| formula | space group | functional | volume [Å³ per atom] | observed |
|---|---|---|---|---|
| strontium | Im-3m | optB88-vdW | 52 | Sr (Fm-3m): volume 56.32 Å³/atom (diffraction) |